Simulation summary

r²SCAN run on hexagonal Re3Pd [P63/mmc], spin polarisation off finished: calculated Eg = 0.0 eV
DD-r2SCANH with spin-orbit coupling run on Li3LuO3 [P21/m] finished: calculated Eg = 7.8 eV
r²SCAN run on monoclinic Na6SiO4(O2)2 [P21/m] finished: calculated Eg = 0.2 eV
r²SCAN run on monoclinic LiBO2 [P21/c] finished: calculated Eg = 6.2 eV; vs experimental value: optical gap 7.56 eV (vacuum-UV transmission cutoff)
HSE run on Be2TeSe [Cmmm] finished: calculated Eg = 3.1 eV
HSE run on triclinic MnIn14TcO24 [P-1] finished: calculated Eg = 1.1 eV
HSE run on tetragonal Zn2PdO3 [P42/mmc] finished: calculated Eg = 1.9 eV
r²SCAN run on cubic Pt3Si [Pm-3m] finished: calculated Eg = 0.0 eV
r2SCAN+U run on triclinic ScTi3O8 [P-1] finished: calculated Eg = 0.7 eV
DD-r2SCANH run on CaMgP8 [P-1] finished: calculated Eg = 1.5 eV
DD-RSH-CAM with r2SCAN's spin-orbit coupling run on triclinic K16Cd8Te15 [P1] finished: calculated Eg = 2.7 eV
r2SCANh run on Zr2N2Po [P42/nmc] finished: calculated Eg = 1.0 eV
HSE run on monoclinic LiMgAlP2 [P21/c] finished: calculated Eg = 2.2 eV
HSE run on tetragonal Ti2Os4SnGe [P4/mmm] finished: calculated Eg = 0.6 eV
r2SCAN+rVV10 run on defect chalcopyrite HgIn2Se4 finished: calculated Eg = 1.0 eV; vs experimental value: band gap 1.58 eV (experimental column of Table 2)
HSE run on CdBeSe2 [P41212] finished: calculated Eg = 2.9 eV
r²SCAN run on HfTaC2 [R-3m] finished: calculated Eg = 0.0 eV
HSE run on triclinic PbCd2Zn4In8Se20 [P1] finished: calculated Eg = 1.2 eV
DD-r2SCANH with spin-orbit coupling run on tetragonal SrMg2Al2N4 [P4/m] finished: calculated Eg = 4.4 eV
r²SCAN run on monoclinic RbKPdTeO5 [P21/m] finished: calculated Eg = 1.9 eV
DD-r2SCANH with spin-orbit coupling run on K12Hg2AsTe5 [R-3m] finished: calculated Eg = 2.5 eV
DD-RSH-CAM with spin-orbit coupling run on kesterite Cu2ZnSiS4 [I-4] finished: calculated Eg = 3.7 eV; vs experimental value: Cu2ZnSiS4 (α, orthorhombic): band gap 3.25 eV
r2SCANh run on V2RuOs2Te [I4/mmm] finished: calculated Eg = 0.0 eV
HSE run on monoclinic Ca2MnN2 [C2/m] finished: calculated Eg = 0.7 eV
HSE run on Ta2WO8 [Cmm2] finished: calculated Eg = 3.2 eV
r2SCAN+rVV10 run on MgZnAs2 [Pca21] finished: calculated Eg = 1.0 eV
HSE run on Tl2Ce2O7 [Fd-3m] finished: calculated Eg = 2.3 eV
DD-RSH-CAM with spin-orbit coupling run on trigonal CsTh2As3 [P-3m1] finished: calculated Eg = 1.0 eV
GGA-PBEsol run on monoclinic Ni2Ge [P21/m] finished: calculated Eg = 0.0 eV
HSE run on hexagonal ordered CdTe0.75Se0.25 [P63mc] finished: calculated Eg = 1.5 eV
r²SCAN run on orthorhombic Ho6AsP4 [Cmcm] (remark: 4f levels left out) finished: calculated Eg = 0.0 eV
r2SCAN+rVV10 run on triclinic Na4W5S20 [P1] finished: calculated Eg = 1.2 eV